First-principles data

According to HSE06, AgAlTiTe4 (I-4, #82) (in the unit cell of AgAlSnTe4) has a theoretical minimum vertical band gap of 1.786 eV.

According to RS-DDH, C5H6N4S (P21, #4) has a theoretical minimum vertical band gap of 3.101 eV.

According to r²SCAN0, guanajuatite (Bi2Se3) (-0.75% strain applied along the [010] axis) has a theoretical minimum vertical band gap of 2.378 eV. In experiments on unstrained Bi2Se3 (rhombohedral tetradymite, R-3m), the band gap is 0.22 eV (10 K, luminescence).

At the r²SCAN level, AgCd2InSe4 (Cm, #8) shows a theoretical minimum vertical band gap of 0.170 eV.

According to r²SCAN, fluorite CeO2 has a theoretical minimum vertical band gap of 2.297 eV. Experiment gives CeO2 (Fm-3m) a smallest direct gap of 3.27 eV (cubic fluorite, powder, UV-vis absorption).

According to HSE06, Mg3P2 (C2/m) (-2.4% biaxial strain in the (001) plane) has a theoretical minimum vertical band gap of 2.583 eV, an E(ε) − E(0) of 10.06 meV per atom and a half-trace of the in-plane stress tensor (compression negative) of -3.498 GPa. Experiment gives unstrained Mg3P2 (Ia-3) a band gap of 1.6 eV (approximate value).

According to DD-RSH-CAM, C5H6N2O4 (P-1, #2) ((010) biaxial strain, ε = +2%) has a theoretical minimum vertical band gap of 7.719 eV.

At the r²SCAN level, Ga5N2P2As (Imm2) (-2% uniaxial strain along [010]) shows a theoretical minimum vertical band gap of 0.616 eV.

According to r²SCAN+rVV10, C6H6IP (P21/m) (-2.4% uniaxial strain along [010], other dimensions held) has a theoretical minimum vertical band gap of 3.115 eV.

According to GW (G0W0 from PBEsol), CuAgP2O4 (P1, #1) (in the unit cell of CuAgAs2O4) has a theoretical minimum vertical band gap of 4.252 eV.

According to HSE06, Pb2Cd3SnS6 (P3m1, #156) has a theoretical minimum vertical band gap of 1.069 eV.

At the GLLB-SC level, Mg3Zn3S2Se4 (P3m1, #156) (under an applied pressure of 4 GPa) shows a theoretical minimum vertical band gap of 3.337 eV.

At the PBEsol level, Co4P4Se3S (R3) (+1% biaxial strain in the (11-20) plane) shows a theoretical minimum vertical band gap of 1.137 eV.

According to HSE06, Hg2Be3SSe4 (R3m, #160) has a theoretical minimum vertical band gap of 1.039 eV.

At the HSE06+D3(BJ) level, ordered W0.75Mo0.25S0.5SeTe0.5 (P3m1, #156) (remark: doubtful) shows a theoretical minimum vertical band gap of 0.456 eV.

According to rVV10, C8H26Al2N4 (P-1, #2) (remark: doubtful: the cell isn't fully relaxed) has a theoretical minimum vertical band gap of 3.584 eV.